Computed values

Task: estimate the r²SCAN+rVV10 result for Sc4TiN4 (space group #87).
Answer: bulk modulus 182 GPa

Q: What does DFT-HSE06 give for Ge(TeO3)2 (space group #14)?
A: The computed band gap is 5.26 eV.

Q: What does DFT-r2SCAN give for MgHfRh2 (space group #123)?
A: The density is 10.57 g/cm³, the cohesive energy is 5.63 eV/atom and the states at Fermi level is 0.258 per eV per atom.

Task: estimate the DFT-r2SCAN result for Li2BeGeO4 (space group #82).
Answer: density 3.56 g/cm³, energy above competing phases 18 meV/atom and cohesive energy 5.13 eV/atom

Task: estimate the r²SCAN+D4 result for Bi2Ge2Te5 (space group #156) (spin polarization neglected).
Answer: volume 31.3 Å³ per atom

Q: What does DFT-r2SCAN give for interstitial He in Rh2SnGe (space group P21)?
A: The binding energy of one added He atom is -3.44 eV and the volume that one added He atom takes up is 15.1 Å³.

Task: estimate the DFT-r2SCAN result for Zr6PdBi2 (space group #189).
Answer: shear modulus 59 GPa and Young's modulus 150 GPa

Task: estimate the the study of doping limits (r²SCAN, against HSE06's band edges) result for Ba2HgS3 (space group #62).
Answer: n-type doping limit below the conduction-band bottom 0.29 eV and p-type doping limit above the valence-band top 0.22 eV

Task: estimate the DFT-r2SCAN result for Pu2In3Bi3 (space group #47).
Answer: density 10.94 g/cm³, energy above competing phases 12 meV/atom, cohesive energy 3.00 eV/atom and states at Fermi level 0.64 per eV per atom

Task: estimate the DFT-r2SCAN result for Ti3Si (space group #86).
Answer: density 4.35 g/cm³, energy above competing phases 8 meV/atom, cohesive energy 5.21 eV/atom and states at Fermi level 0.69 per eV per atom

Task: estimate the r²SCAN+rVV10 result for Sr4Nb3O10 (space group #14).
Answer: density 5.66 g/cm³, energy above competing phases 7 meV/atom, cohesive energy 6.47 eV/atom and states at Fermi level 0.27 per eV per atom

Q: What does DFT-HSE06 give for Na2ZnSe2 (space group #72)?
A: The computed least direct gap is 2.95 eV and the computed band gap with spin-orbit coupling is 2.82 eV.
In experiments on it, the band gap is 2.9 eV (powder, diffuse reflectance).

Q: What does the study of doping limits (r²SCAN, against HSE06's band edges) give for ZnV2O6 (space group #60)?
A: The n-type doping limit below the conduction-band bottom is 0.49 eV and the p-type doping limit above the valence-band top is 1.92 eV.

Q: What does evGW0 from r²SCAN give for 2H delafossite AgAlO2?
A: The least direct gap by evGW0 is 4.28 eV.

Q: What does DFT-r2SCAN give for the (0001) surface plane of Ti6Ga2O (space group #164)?
A: The work function is 4.25 eV.

Task: estimate the DFT-r2SCAN result for MnFe14Rh (space group #65).
Answer: bulk modulus 173 GPa